DFT results

| compound | symmetry | system | theory | remark | result | observed |
|---|---|---|---|---|---|---|
| Au$_2$ZnSnSe$_4$ | C2, No. 5 | - | PBEsol | - | lattice parameter a 8.374 angstrom; length of lattice vector b 11.61 angstrom; c-axis length 5.922 angstrom; crystallographic density D$_x$ 7.291 g/cc; mean nearest-neighbour (NN) spacing 2.502 angstrom | - |
| CaCdBr4 | C2/m | - | PBE+D3(BJ) | - | heat of formation -1.68 eV per atom | - |
| CuSnO$_2$ | P4mm, No. 99 | - | PBE+D3(BJ) | - | min. optical phonon freq. at Γ (imag. as negative) 148.9 cm^-1 | - |
| Sb$_6$SSe$_4$Te$_4$ | - | freestanding sheet | LAK | doubtful | ionization potential 5.34 eV | - |
| CsCl-type ZrCu | - | under biaxial strain of +1.5% in the (001) plane, other dimensions fixed | PBE | doubtful | avg. in-plane stress (+ = tension) 3.431 GPa | - |
| ZrV4N5 | Immm | - | MACE-MPA-0 (machine-learned potential) | - | V/N 9.5 Å³/atom | - |
| SnOS | P213 | - | optB88-vdW | doubtful | isotropic shear modulus μ (Hill approximation) 10.27 GPa; VRH-averaged elastic modulus E 29.68 GPa; elastic modulus C$_{11}$ 103.5 GPa; elastic modulus C$_{12}$ 81.32 GPa; elastic modulus C$_{44}$ 9.76 GPa; Poisson's ratio (Voigt–Reuss–Hill average) 0.444 | - |
| fcc Co | - | uniaxial [111] strain of +1% | LDA | - | density of states within about 0.2 eV of the Fermi energy 1.280 states/eV per atom; Fermi velocity averaged over the Fermi surface 3.430 10⁵ m/s; spin polarization near the Fermi level -50.82 %; largest atomic spin magnetic moment 1.494 μB; E$_{strained}$ − E$_{unstrained}$ 1.516 meV atom⁻¹; stress along the uniaxial loading direction (positive for tension) 4.647 GPa | Co (cubic close-packed (fcc), nanocrystalline, Fm-3m): ordered moment 1.8 μB (film, 21.6 nm, for Co, 300 K, SQUID magnetometry) |
| ordered Sn$_{0.125}$Si$_{0.875}$C | R3m, No. 160 | - | PET-OMAD-S+D3(BJ) (machine-learned potential) | - | heat of formation -0.11 eV per atom | - |
| LuAuSn | P6$_3$mc, No. 186 | - | PBEsol | - | heat of formation -0.82 eV per atom | - |
| ZnSn$_5$O$_6$ | - | freestanding sheet | PBEsol | - | mean nearest-neighbour (NN) spacing 2.118 angstrom; thickness t measured between outermost atomic centres 2.488 angstrom; lattice parameter a 4.006 angstrom; length of lattice vector b 10.80 angstrom; average nearest-neighbor distance at the 4-coordinate Zn site 1.994 angstrom | - |
| HfSnSe$_4$ | R$\bar{3}$m, No. 166 | at a pressure of 6 GPa | LDA | - | computed band gap 0.00 eV | - |
| ordered BaHf$_{0.25}$Zr$_{0.25}$Ti$_{0.5}$O$_3$ | I4/mmm, No. 139 | -0.5% biaxial strain parallel to (001) | PET-OMat-S (machine-learned potential) | - | V/N 14.0 Å³/atom | - |
| In$_6$GaP$_5$As$_2$ | I4mm, No. 107 | +0.8% biaxial strain parallel to (001) | r2SCAN | - | E$_{strained}$ − E$_{unstrained}$ 0.847 meV atom⁻¹; avg. in-plane stress (+ = tension) 0.790 GPa | - |
| Pb$_6$Se$_5$Te | P3m1, No. 156 | - | SevenNet-0 (machine-learned potential) | - | min. optical phonon freq. at Γ (imag. as negative) 15.26 cm^-1 | - |
| ordered Ba$_{0.5}$Sr$_{0.5}$TiO$_3$ | Amm2, No. 38 | -2.4% biaxial strain parallel to (001) | PBEsol | - | E$_{strained}$ − E$_{unstrained}$ 17.12 meV atom⁻¹; avg. in-plane stress (+ = tension) -9.708 GPa | - |
| ordered Sn$_{0.2}$Si$_{0.8}$C | I$\bar{4}$, No. 82 | - | PBEsol | - | polycrystalline shear wave velocity 6.106 km s⁻¹; Debye temperature (elastic) 893.9 K | - |
| ordered Ga$_{0.5}$Al$_{0.5}$Sb | P$\bar{4}$m2, No. 115 | uniaxial [110] strain of +1% | PET-OMat-S (machine-learned potential) | without LO-TO splitting | maximum zone-center phonon frequency (no LO-TO splitting) 316 cm^-1 | - |
| LaNbO$_4$ | P2/c, No. 13 | constrained to the YNbO$_4$ lattice | HSEsol | - | computed band gap 5.05 eV | LaNbO4 (C2/c): optical gap 4.35 eV (from a fit that allows for excitons, at an unstated temperature, by diffuse reflectance, on a powder) |
| ordered WSe$_{0.5}$Te$_{1.5}$ | Pm, No. 6 | - | rev-vdW-DF2 | - | heat of formation -0.17 eV per atom | - |
| AgIn | P4/mmm, No. 123 | +2% biaxial strain parallel to (110) | PBEsol+D3(BJ) | - | density of states within about 0.2 eV of the Fermi energy 0.341 states/eV per atom; Fermi velocity averaged over the Fermi surface 12.16 10⁵ m/s | - |
| NbWV$_2$O$_8$ | P2/m, No. 10 | uniaxial ε_[100] = +1.5%, ε$_⊥$ = 0 | PBE | - | mean nearest-neighbour (NN) spacing 1.978 angstrom; shortest bond length from O to its first coordination sphere 1.940 angstrom; distance from O to its farthest first-shell neighbor 2.045 angstrom | - |
| Si$_2$GeO$_6$ | C2, No. 5 | +0.8% biaxial strain parallel to (001) | rigid-ion Morse (force field) | - | E$_{strained}$ − E$_{unstrained}$ 0.393 meV atom⁻¹; avg. in-plane stress (+ = tension) 0.586 GPa | - |
| In6Te7 | P21/m | - | LDA | doubtful: it includes the strain energy of another functional's geometry | heat of formation -0.24 eV per atom | - |